First-principles data

When In substituting for Si in Mg2HfSiAs4 [I-4] (1 in 4) is calculated with DFT (PBEsol), the lattice parameter along the a axis is 5.909 Å, the c is 11.82 Å, the mean dopant–neighbour distance over the 4 closest atoms is 2.629 Å and the relative variation of the volume per atom is 1.737 %.
We ran DFT (PBEsol) on substitutional scandium on the titanium site in hexagonal TiAl (titanium aluminide) [#187] (1 of 18 replaced) and found that its lattice parameter along the a axis is 2.861 Å, its c is 4.628 Å, its mean dopant–neighbour distance over the 12 closest atoms is 2.920 Å and its relative variation of the volume per atom is 1.196 %.
When monoclinic Nb1 P2 Ta1 [#8] is calculated with r2SCAN meta-GGA, the lattice parameter along the a axis is 15.18 Å, the length of lattice vector b is 3.330 Å and the c is 10.00 Å.
When tetragonal Mo1 Ta1 W1 [#107] is calculated with r2SCAN meta-GGA, the lattice parameter along the a axis is 3.195 Å and the c is 9.657 Å.
We ran DFT (PBEsol) on a freestanding sheet of Bi2 Ge1 Te4 and found that its lattice parameter along the a axis is 4.256 Å and its thickness t measured between outermost atomic centres is 11.11 Å.
When rhombohedral Cd1 Pb1 Te2 [#166] is calculated with DFT-LDA, the lattice parameter along the a axis is 4.355 Å, the c is 21.27 Å, the crystallographic density Dx is 8.197 g/cm3, the avg. NN distance rNN is 3.032 Å and the minimum distance between any two atoms is 2.984 Å.
When orthorhombic Ga2 Se1 Te3 Tl2 [#28] is calculated with DFT (PBEsol), the lattice parameter along the a axis is 6.657 Å, the length of lattice vector b is 8.267 Å, the c is 8.249 Å, the crystallographic density Dx is 7.389 g/cm3, the avg. NN distance rNN is 2.774 Å and the mean nearest-neighbour (NN) distance of tellurium for a coordination number of 2 is 2.651 Å.
Experimentally, CsPbCl3 (Pm-3m) has a = 5.599 Å (cubic perovskite, above 47 C) and a density of 4.168 g/cm³ (cubic perovskite, 323 K, X-ray density). We ran r2SCAN meta-GGA on cubic cesium lead chloride [#221] and found that its lattice parameter along the a axis is 5.668 Å, its crystallographic density Dx is 4.070 g/cm3, its avg. NN distance rNN is 3.069 Å and its mean nearest-neighbour (NN) distance of chlorine for a coordination number of 2 is 2.834 Å.
We ran DFT (PBEsol) on orthorhombic As2 Ti1 W1 [#44] (biaxial ε∥ = +1% on (010) ≡ {100}_tet) and found that its lattice parameter along the a axis is 3.359 Å, its length of lattice vector b is 3.362 Å and its c is 11.51 Å.
In the lab, IrO2 (P42/mnm) shows a = 4.517, c = 3.159 Å (powder, from Ir-Ir distances fitted to Ir L3-edge EXAFS). When IrO2 [P42/mnm] is calculated with DFT (PBEsol), the lattice parameter along the a axis is 4.485 Å and the c is 3.165 Å.
We ran r2SCAN meta-GGA on substitutional oxygen on the nitrogen site (site 2 of 2) in orthorhombic Al1 In1 N2 [#33] (12.5% O doping) and found that its lattice parameter along the a axis is 5.714 Å, its length of lattice vector b is 6.711 Å, its c is 5.391 Å, its mean dopant–neighbour distance over the 2 closest atoms is 1.852 Å and its relative variation of the volume per atom is 1.489 %.
We ran rVV10 on substitutional tantalum on the tungsten site (site 1 of 4) in monoclinic Se5 Te3 W4 [#8] (1 of 8 replaced) and found that its lattice parameter along the a axis is 27.73 Å, its length of lattice vector b is 3.465 Å, its c is 5.997 Å, its mean dopant–neighbour distance over the 6 closest atoms is 2.620 Å and its relative variation of the volume per atom is 0.586 %.